First-principles data

LaFeF6 (C2/m) was studied in r2SCAN+U, where its volume equals 13.7 Å³/atom.
Within r²SCAN, Mn3Pt (P63/mmc) is found to have a volume of 14.6 Å³/atom. Measurements on Mn3Pt (Pm-3m) find a volume of 14.08 Å³/atom (diffraction).
Within r²SCAN, cubic antiperovskite MgNi3C is found to have a volume of 10.8 Å³/atom.
Within r²SCAN, InTa3N6 (P21/m) is found to have a volume of 10.6 Å³/atom.
Within r2SCAN+rVV10, La12Ti12As25 (P3) (no spin) is found to have a volume of 23.6 Å³/atom.
Within r2SCAN+U+rVV10, wurtzite CoO is found to have a volume of 11.8 Å³/atom. In the lab, CoO (Fm-3m) shows a volume of 9.68 Å³/atom (diffraction).
Within r2SCAN+rVV10, RuSiO5 (P21) is found to have a volume of 12.1 Å³/atom.
Ta3BC2 (Pmmn) was studied in r²SCAN, where its volume equals 11.2 Å³/atom.
GeSi2O6 (P42/mnm) was studied in r²SCAN, where its volume equals 8.3 Å³/atom.
Within r²SCAN, ZrRu2O5 (Pnma) is found to have a volume of 10.4 Å³/atom.
Within r²SCAN, MgRu (P63/mmc) is found to have a volume of 17.2 Å³/atom.
Within r²SCAN, Ta2Ir5Si (Cmc21) (no spin) is found to have a volume of 15.1 Å³/atom.
Within r²SCAN, MnScN2 (P21/c) is found to have a volume of 10.5 Å³/atom.
Within r²SCAN, Zr5Ge4 (P41212) is found to have a volume of 19.3 Å³/atom.
Within HSE06+D3, AlWO5 (C2221) is found to have a volume of 10.9 Å³/atom.
Within r2SCAN+rVV10, Pt3Se2 (P21/c) is found to have a volume of 18.2 Å³/atom.
SrHfSnS5 (C2/c) was studied in r²SCAN, where its volume equals 25.7 Å³/atom.
YPtTiTe5 (P1) was studied in r2SCAN+rVV10, where its volume equals 29.5 Å³/atom.
Mo3GaC2 (P-6m2) was studied in r²SCAN, where its volume equals 12.2 Å³/atom.
Sr2YMn2FeO9 (P21/c) was studied in r2SCAN+U, where its volume equals 11.2 Å³/atom.
BaCo2GeO6 (C2/c) was studied in r2SCAN+U, where its volume equals 13.0 Å³/atom.
Within r²SCAN, YGe3N3 (C2221) is found to have a volume of 16.1 Å³/atom.
Fe3Co5 (P4/mmm) was studied in r²SCAN, where its volume equals 11.3 Å³/atom.
Within r2SCAN+rVV10, La2FeTe4 (Fd-3m) is found to have a volume of 36.7 Å³/atom.